Computed values

[MACE-MPA-0 (machine-learned potential)] PbTi2SnO6 (space group P4mm) (remark: doubtful: it relaxed to a cell whose proportions differ from the given one's by over 8%): volume = 14.6 Å³/atom
[PBE+D3(BJ)] VOF3 (space group P2_1/c, no. 14), under biaxial strain of +1.5% in the (010) plane: lattice constant a = 4.924 Å, lattice constant b = 12.40 Å, lattice constant c = 4.862 Å, density = 2.896 g/cm³, mean distance to the nearest neighbour = 1.715 Å, shortest distance from V to its first shell of neighbours = 1.572 Å; vs observed: VOF3 (P21/c): a = 5.569, b = 5.007, c = 9.341 Å (single crystal, single-crystal X-ray diffraction, on the paper's own axes); unstrained VOF3 (phase not stated): density 2.459 g/cm³ (293 K, pycnometry)
[PW91] θ-Ga2Cu: formation energy = 0.06 eV/atom
[DFT (PBE)] Eu3PBi (space group P-6m2, no. 187): volume = 39.6 Å³/atom
[DFT (PBE)] cubic CaSnO3 (remark: without LO-TO splitting): highest zone-center phonon frequency = 684 cm-1
[DFT (PBEsol)] W6CoCu (space group Pm-3): density = 17.44 g/cm³, mean distance to the nearest neighbour = 2.505 Å, lattice constant a = 4.886 Å, mean distance from the W site to its 14 nearest neighbours = 2.839 Å
[PET-MAD-S 1.6 (machine-learned potential)] IrNi3GeSi3 (space group Pm, no. 6), under biaxial strain of -1.5% in the (001) plane: energy relative to the unstrained cell = 5.038 meV/atom, mean in-plane stress, positive in tension = -4.261 GPa
[GFN1-xTB (tight binding)] AlB5N6 (space group P-62m, no. 189) (remark: doubtful): mean electron effective mass = 1.22 m_e
[optB88-vdW] Zr2P2ClBr, two-dimensional (2D) nanosheet (remark: doubtful): electron affinity = 4.20 eV
[DFT (PBEsol)] LiFeN (space group P6_3mc, no. 186), -0.75% axial strain in the [0001] direction: lowest optical phonon at the zone centre (negative if imaginary) = 64.12 cm⁻¹
[DFT (PBE)] SnSi4C5 (space group I-4m2, no. 119), +1.8% shear deformation between [100] and [001]: lowest optical phonon at the zone centre (negative if imaginary) = 139.0 cm⁻¹
[revPBE] Ni2AuSn (space group F-43m, no. 216): formation energy = 0.05 eV/atom
[DFT (LDA)] beta1-Cu3Al (remark: doubtful: it includes the strain energy of another functional's geometry): formation energy = -0.20 eV/atom; vs observed: Cu3Al (phase not stated): formation enthalpy -0.182 eV/atom (298 K)
[DFT (PBE)] GaTe, sheet, +6% uniaxial strain in its plane, at right angles to a shortest lattice vector, other dimensions held: electron affinity = 4.28 eV
[SevenNet-l3i5+D3(BJ) (machine-learned potential)] Ga2TeSe, two-dimensional (2D) nanosheet, uniaxially strained in-plane by +2%, normal to a shortest lattice vector: energy relative to the unstrained cell = 1.534 meV/atom, uniaxial stress, positive in tension = 0.749 N/m
[DFT (r2SCAN)] BaCaTi2O6 (space group P4/mmm, no. 123), -0.5% axial strain in the [110] direction: energy relative to the unstrained cell = 0.343 meV/atom, uniaxial stress, positive in tension = -1.500 GPa
[GW (G0W0 from PBE)] YCl3 (space group P63/m), at 3 GPa: calculated band gap = 6.22 eV
[PBE+D3(BJ)] beta-BiI (space group C2/m, no. 12), under biaxial strain of +3.6% in the (100) plane: energy relative to the unstrained cell = 9.293 meV/atom, mean in-plane stress, positive in tension = 1.000 GPa
[PET-OMat-S (machine-learned potential)] NdGa (space group Cmcm), -2% biaxial strain in the (010) plane: energy relative to the unstrained cell = 5.667 meV/atom, mean in-plane stress, positive in tension = -1.766 GPa
[Tersoff (force field)] SiGe (space group Imm2, no. 44), under biaxial strain of +0.5% in the (010) plane: volume = 21.4 Å³/atom
[PW91] SnPbSe2 (space group P4/mmm): formation energy = -0.52 eV/atom
[DFT (PBE)] FeCoNi (space group I4mm), at 12 GPa: density of states at the Fermi level = 1.198 states/eV per atom, mean Fermi velocity = 2.544 10⁵ m/s, spin polarisation near the Fermi level = -68.97 %, largest spin moment on one atom = 2.472 μB
[DFT (PBEsol)] AgInSeS (space group I2_12_12_1, no. 24): formation energy = -0.40 eV/atom
[DFT (PBE)] AgCu4As3S4 (space group Pm), +1.5% biaxial strain in the (001) plane: volume = 20.5 Å³/atom
[GW (G0W0 from LDA)] TiSiO4 (space group F-43m, no. 216): calculated band gap = 7.20 eV
[Stillinger-Weber (force field)] 8H-ZnS (space group P6_3mc, no. 186): volume = 19.7 Å³/atom; vs observed: volume 19.71 Å³/atom (8-layer polytype, diffraction)
[DFT (LDA)] Fe2PdNi (space group P3m1, no. 156): net magnetic moment = 1.54 μB/atom
[DFT (LDA)] Ru2AsS (space group Pmm2): formation energy = -0.10 eV/atom
[DFT (PBE)] SnSe2, sheet, +1.5% biaxial strain in its plane: electron affinity = 5.55 eV
[PET-OMAD-S (machine-learned potential)] InGaS3 (space group R3c, no. 161), under biaxial strain of +0.8% in the (0001) plane: energy relative to the unstrained cell = 1.346 meV/atom, mean in-plane stress, positive in tension = 1.332 GPa
[MACE-MPA-0 (machine-learned potential)] In2Al3P2As3 (space group R3m), -1.5% biaxial strain in the (11-20) plane: energy relative to the unstrained cell = 4.619 meV/atom, mean in-plane stress, positive in tension = -2.035 GPa
[DFT (PBEsol)] K2NiF4-type Sr2CrO4 (remark: not the ground state; doubtful): density of states within about 0.4 eV of the Fermi level = 0.484 states/eV per atom